{"compound": "β-HfNBr", "method": "optB86b-vdW", "volumetric mass density [g cm⁻³]": 8.18, "signed distance to the hull of all other phases (positive above) [meV/atom]": -148}
{"compound": "TiMnAs2", "space_group": "P-3m1", "method": "r²SCAN", "max. atomic moment [μB]": 3.78, "saturation magnetisation μ_0M_s [T]": 0.70, "magnitude of the spin polarization at the Fermi level [%]": 1, "ferromagnetic stabilization energy relative to the lowest competing magnetic order [meV per magnetic atom]": 42}
{"compound": "Mo₃Ir₅", "space_group": "Amm2", "system": "(100) surface plane", "method": "the study of adsorption in the RPA (on RPBE's orbitals and structures)", "ΔE_RPA(top − best non-top site) for CO [eV]": -0.18}
{"compound": "Sr₂Ag₆In", "space_group": "Cmcm", "method": "r²SCAN", "formation enthalpy [eV per atom]": -0.23}
{"compound": "eta-Ti₄Cu₂O", "method": "r²SCAN", "formation enthalpy [eV per atom]": -0.97}
{"compound": "CaFe2O4-type SrY₂O₄", "method": "a search for surface states (r2SCAN)", "computed extent of unoccupied surface states into the band gap [eV]": 0.47, "computed extension of filled surface states into the gap from the valence band edge [eV]": 0.22, "computed portion of the bandgap spanned by surface states [eV]": 0.69}
{"compound": "Sc₆Ru₇Al₁₆", "space_group": "Fm3̄m", "system": "(100) surface plane", "method": "r2SCAN+rVV10", "E_surf [J/m2]": 2.11}
{"compound": "KCuHfS3", "space_group": "Cmcm", "method": "r2SCAN+rVV10", "volumetric mass density [g cm⁻³]": 5.03, "signed distance to the hull of all other phases (positive above) [meV/atom]": -92, "cohesive energy per atom [eV per atom]": 4.99}
{"compound": "N₆S₅", "space_group": "C2/c", "method": "r2SCAN+rVV10", "volumetric mass density [g cm⁻³]": 2.40, "signed distance to the hull of all other phases (positive above) [meV/atom]": 663, "cohesive energy per atom [eV per atom]": 3.38}
{"compound": "Sc₄GaS₃", "space_group": "I4/mmm", "method": "r²SCAN", "average volume per atom [Å3/atom]": 18.5}
{"compound": "monoclinic Sr₂CaWO₆", "method": "HSE06 with spin-orbit coupling where it matters, at 300 K", "electron density-of-states effective mass (HSE06) [m_0]": 1.21}
{"compound": "Co8Ga", "space_group": "I4/mmm", "system": "interstitial Co", "method": "r²SCAN", "effective volume of one added cobalt atom [Å^3]": 17.5, "change in the cell's net magnetic moment due to a single cobalt interstitial [μB]": 2}
{"compound": "Ag₂ZnSiS₄", "space_group": "Pc", "experimental value": "band gap 3.28 eV (monoclinic, direct), optical gap 3.28 eV (at an unstated temperature, by diffuse reflectance spectroscopy)", "method": "HSE06", "computed lowest direct bandgap [eV]": 3.11, "computed SOC-corrected band gap [eV]": 2.99}
{"compound": "V₂Ga₅", "space_group": "P4/mbm", "method": "r2SCAN+rVV10", "max. atomic moment [μB]": 1.70, "saturation magnetisation μ_0M_s [T]": 0.00, "magnitude of the spin polarization at the Fermi level [%]": 0.00, "ferromagnetic stabilization energy relative to the lowest competing magnetic order [meV per magnetic atom]": -113.2}
{"compound": "Li₃LaPd₂", "space_group": "P6/mmm", "system": "(101̄1) surface plane", "method": "r²SCAN", "work function [eV]": 2.62}
{"compound": "Sc₂Rh₃Sn", "space_group": "P3̄m1", "method": "r2SCAN+rVV10", "computed band gap [eV]": 0.00}
{"compound": "MgNi₂Sn", "space_group": "Fm3̄m", "system": "(331) surface plane, NSP calculation", "method": "r²SCAN", "E_surf [J/m2]": 1.27}
{"compound": "Nd₃CuGe₂", "space_group": "Pnma", "system": "(102) surface plane", "method": "r²SCAN", "E_surf [J/m2]": 1.08}
{"compound": "BiCu3S3", "space_group": "P212121", "method": "HSE06 with spin-orbit coupling", "difference between the direct and fundamental band gaps (HSE06+SOC) [eV]": 0.15, "SOC-induced band gap narrowing (HSE06) [eV]": 0.40}
{"compound": "LaNiP", "space_group": "P6₃/mmc", "method": "r²SCAN", "shear modulus of elasticity [GPa]": 47, "Young modulus [GPa]": 125}
{"compound": "Cr2ZrO8", "space_group": "P-3m1", "method": "r2SCAN+rVV10", "average volume per atom [Å3/atom]": 13.7}
{"compound": "NdRhZn", "space_group": "Pnma", "method": "r²SCAN", "remark": "4f moments left out", "net magnetic moment μ [μB/atom]": 0.00}
{"compound": "CsTaB2O6", "space_group": "Pmn21", "method": "HSE06+D3", "net magnetic moment μ [μB/atom]": 0.00}
{"compound": "KHo₂CuSe₄", "space_group": "Cmcm", "method": "PBEsol", "Hubbard-I promotion energy of an f electron into empty conduction states [eV]": 6.6}